| formula | symmetry | theory | remark | formation energy [eV per atom] | expt. |
|---|---|---|---|---|---|
| orthorhombic SrZrO3 (strontium zirconium trioxide) | Pnma | DFT (r2SCAN) | - | -3.59 | formation enthalpy -1767.3 kJ/mol (298 K) |
| VCo3 | P63/mmc | DFT (r2SCAN) | - | -0.04 | - |
| orthorhombic MoI2 (molybdenum(II) iodide) | Cmce | DFT-PBE | it relaxed far from the starting structure | -0.40 | formation enthalpy -0.363 eV/atom |
| cubic titanium(IV) bromide | - | OFR2 | - | -1.24 | formation enthalpy -618 kJ/mol (298.15 K) |
| triclinic Tl4Nb2S11 | P-1 | HSE06+D3 | - | -0.60 | - |
| tetragonal Re2Al | I4/mmm | DFT (r2SCAN) | - | -0.30 | - |
| cubic ScRh3 | Pm-3m | DFT (r2SCAN) | - | -0.65 | formation enthalpy -207 kJ/mol (give or take 0.015, by direct synthesis calorimetry) |
| B2 ruthenium monoaluminide | - | DFT-PBE | - | -0.64 | formation enthalpy -124.1 kJ/mol (powder, direct synthesis calorimetry) |
| orthorhombic Ag4V2O7 (silver pyrovanadate) | Pbca | PBE+D3 | it relaxed far from the starting structure | -1.26 | - |
| orthorhombic K2PdSe10 | Pbam | DFT (r2SCAN) | - | -0.46 | - |
| cubic CeRh3 | Pm-3m | r²SCANh | - | -0.71 | - |
| orthorhombic BaV2O6·H2O | P212121 | DFT (LDA) | - | -2.48 | - |
| tetragonal La2O2Te (lanthanum oxytelluride) | I4/mmm | DFT (r2SCAN) | - | -3.30 | - |
| tetragonal BaCuTeF | P4/nmm | DFT (LDA) | - | -2.03 | - |
| zinc aluminate spinel | - | vdW-DF2 | - | -2.93 | formation enthalpy -493.6 kcal/mol (gahnite, 298 K) |
| orthorhombic palladium diselenide | Pbca | revPBE+D3 | - | -0.28 | - |
| cubic La3Te4 | I-43d | DFT-PBE | - | -1.60 | - |
| monoclinic CuNb3O8 | P21/c | B3LYP | - | -2.62 | - |
| red bronze KMo3O9 | C2/m | vdW-DF3-opt2 | - | -2.17 | - |
| orpiment (arsenious sulfide) | - | rVV10 | - | -0.16 | formation enthalpy -96.2 kJ/mol, or -0.199 eV/atom (orpiment, 298.15 K) |
| calcite-type vanadium(III) borate | - | vdW-DF2 | - | -2.63 | - |
| tetragonal Cr5Ge3 | I4/mcm | DFT (r2SCAN) | - | -0.01 | - |
| orthorhombic BaGd2CuO5 (Gd-211) | Pnma | r²SCAN+D4 | - | -2.96 | - |
| CdCl2-type nickelous iodide | - | DFT (r2SCAN) | - | -0.35 | formation enthalpy -22.4 kcal/mol (298 K) |
| orthorhombic Gd4GaSbS9 | Aea2 | r²SCAN0 | - | -1.85 | - |
| chalcopyrite lithium indium ditelluride | I-42d | r²SCAN+rVV10 | - | -0.75 | - |
| orthorhombic SbF3 (Swarts reagent) | Ama2 | BEEF-vdW, with its ensemble's spread | - | -2.45 | formation enthalpy -903.7 kJ/mol (298 K) |
| rhombohedral dibismuth tritelluride | R-3m | BEEF-vdW | - | -0.23 | formation enthalpy -77.4 kJ/mol (298 K) |
| titanite-type CaSi2O5 | C2/c | MS2 | - | -2.93 | CaSi2O5 (P-1): formation enthalpy -2483 kJ/mol (by high-temperature oxide melt calorimetry) |
| ScF3 | Pm-3m | PBE0 | - | -4.20 | formation enthalpy -389.4 kcal/mol (298 K) |
| rutile germanium(IV) oxide | - | rVV10 | - | -1.71 | formation enthalpy -580.1 kJ/mol, or -2.004 eV/atom (298.15 K) |
| cerussite (PbCO3) | Pnma | vdW-DF3-opt2 | - | -1.51 | formation enthalpy -699.1 kJ/mol (orthorhombic, 298 K) |